Computed values

RuRhNiAl (F-43m) by PET-OMat-S (machine-learned potential) => volume 13.1 Å³/atom
SiSn (P3m1) by GFN1-xTB (tight binding) => volume 27.2 Å³/atom
gamma-TiCu (P4/nmm), -1.5% uniaxial strain along [110] by EAM (force field) => volume 14.8 Å³/atom; vs measured: unstrained TiCu (P4/nmm): volume = 14.22 Å³/atom (diffraction)
Si5C3Ge2 (I-4m2), at p = 4.5 GPa by DFT (PBE) => volume 13.7 Å³/atom
wurtzite AlSb (P63mc), -2.4% biaxial strain in the (0001) plane by PBE+D4 => volume 28.1 Å³/atom; vs measured: unstrained AlSb (F-43m): volume = 28.86 Å³/atom (diffraction)
NbTaC (P3m1) by WC => volume 13.8 Å³/atom
Ni4GeSi3 (Pm), (001) biaxial strain, ε = -2.4% by DFT-LDA => volume 11.5 Å³/atom
InAlO3 (R3m), -0.8% uniaxial strain along [0001] by DFT-LDA => volume 10.6 Å³/atom
Pt2Pd2GeSi (Pmmm) by SCAN => volume 15.6 Å³/atom
ScGe2NbO6 (Amm2) by MACE-MPA-0 (machine-learned potential) => volume 14.3 Å³/atom
SnGe2O3 (I4/mmm) by SevenNet-0 (machine-learned potential) => volume 17.1 Å³/atom
InCuO (C2/m) by DFT (PBE) => volume 18.2 Å³/atom
MgCoO2 (R-3m), at 8 GPa by SevenNet-l3i5 (machine-learned potential) => volume 9.2 Å³/atom
rutile hafnium(IV) oxide by DFT (PBE) => volume 12.7 Å³/atom; vs measured: HfO2 (P21/c): volume = 11.53 Å³/atom (diffraction)
Ge3Si (R3m), (0001) biaxial strain, ε = -1.5% by DFT (PBEsol) => volume 21.5 Å³/atom
kesterite-type copper zinc tin selenide by PET-OMat-S (machine-learned potential) => volume 23.9 Å³/atom; vs measured: Cu2ZnSnSe4 (I-42m): volume = 22.93 Å³/atom (diffraction)
LiC (Immm) by SCAN => volume 11.6 Å³/atom; vs measured: volume = 11.99 Å³/atom (diffraction)
Pt2Si (Pnma) by SevenNet-0 (machine-learned potential) => volume 15.2 Å³/atom; vs measured: Pt2Si (I4/mmm): volume = 15.49 Å³/atom (diffraction)
WMoN2 (P3m1), (10-10) biaxial strain, ε = +2% by revPBE => volume 12.2 Å³/atom
SnGe (I-4m2), uniaxial strain ε = +2.4% along [110] by PET-OMAD-S (machine-learned potential) => volume 22.8 Å³/atom
ZnSnAsSb (R3m), uniaxial strain ε = +1% along [1-100] by PET-OMAD-S (machine-learned potential) => volume 27.8 Å³/atom
In7AlAs8 (Pmm2) by DFT (PBE) => volume 29.2 Å³/atom
HfVC (P3m1) by MACE-MPA-0 (machine-learned potential) => volume 13.5 Å³/atom
L12-ordered Fe3Pd by r2SCAN meta-GGA => volume 13.0 Å³/atom; vs measured: volume = 13.91 Å³/atom (diffraction)
SnTiTe4 (P-3m1), at 4.5 GPa by r2SCAN+rVV10 => volume 27.1 Å³/atom
hafnium zirconate (P-4m2), (001) biaxial strain, ε = -1.2% by r2SCAN meta-GGA => volume 10.9 Å³/atom
rhombohedral barium metatitanate, (0001) biaxial strain, ε = -1.6% by DFT-LDA => volume 12.0 Å³/atom; vs measured: unstrained BaTiO3 (R3m): volume = 12.83 Å³/atom (diffraction)
Sn2GeSe3 (P-3m1) by DFT (PBE) => volume 26.3 Å³/atom
ScGaN2 (P3m1) by PET-OMAD-S (machine-learned potential) => volume 10.3 Å³/atom
Sc2Nb2CN3 (R-3m), (0001) biaxial strain, ε = -2% by DFT (PBEsol) => volume 10.8 Å³/atom
aluminum(III) oxide (R3m) by DFT (PBE) => volume 9.3 Å³/atom; vs measured: Al2O3 (R-3c): volume = 8.49 Å³/atom (298 K, diffraction)
MgCdZn2S4 (P3m1), uniaxial strain ε = -0.75% along [11-20] by DFT (PBE) => volume 22.2 Å³/atom